Computed values

crystal & space group & system & method & remark & result & experiment \\
\hline
rhombohedral HfTa2Nb2 & R-3m, no. 166 & - & HSEsol & - & density of states within about 0.4 eV of the Fermi level 1.098 states/eV per atom & - \\
MnFe3Co & - & (010) film, about 8 Å thick (on the ordered crystal's own axes) & PBEsol+DMFT & - & largest lasting moment of a d shell in the paramagnet 3.276 μB; largest instantaneous moment of a d shell 3.502 μB & - \\
tetragonal Zn3P2 & - & W-for-Zn substitution (site 1 of 3), 1 in 24 & PET-MAD-S 1.6 (machine-learned potential) & - & substitution energy 2.44 eV & - \\
hexagonal Zr10Ga3Bi3 & P-62m, no. 189 & neutral Zr vacancy (next to 2 Bi, 3 Ga and 10 Zr), 32-atom cell & HSE03 & - & density of states within about 0.4 eV of the Fermi level 0.525 states/eV per atom & - \\
BaCu2Se2 & Pnma & - & GGA-PBEsol & - & mean distance to the nearest neighbour 2.582 Å; lattice constant a 9.404 Å; lattice constant b 4.150 Å; lattice constant c 10.65 Å; mean distance from Se to its 4 nearest neighbours 2.479 Å & a = 9.595, b = 4.208, c = 10.773 Å (diffraction, on the paper's own axes) \\
monoclinic Hf2Ta3VC6(100) surface & C2/m, no. 12 & 4.7 Å film & r2SCAN+SOC & doubtful: it includes the strain energy of another functional's geometry & surface energy 3.74 J/m2 & - \\
Ta2NbCN2 & P3m1 & O substituting for N (next to 6 Ta), 1 in 8 & r²SCAN & - & substitution energy -1.71 eV & - \\
K2B2Se7 & P-1 & neutral Se interstitial, 44-atom cell & ωB97X & - & computed widest gap near the Fermi level 7.007 eV; computed gap between filled and empty levels 7.007 eV & - \\
rhombohedral CaMg3C4O12 & R32, no. 155 & Se-for-O substitution (site 2 of 3), 1 in 24 & HSE & - & lattice constant a 9.688 Å; lattice constant c 8.143 Å; mean distance from the doped site to its nearest neighbour 1.838 Å; change in volume per atom 6.580 % & - \\
tetragonal B2PAs(110) surface & I-42d, no. 122 & 6.6 Å film & GGA-PBEsol & - & ionization energy 5.52 eV & - \\
CaSb & R3m & (11-20) surface, 7.2 Å film & GGA-PBEsol & - & work function 3.72 eV & - \\
UAs & Fm-3m & (001) surface, 17.1 Å film & GGA-PBEsol & - & mean distance to the nearest neighbour 2.811 Å; distance between the film's outermost nuclei 14.57 Å; shortest distance between two atoms 2.752 Å & - \\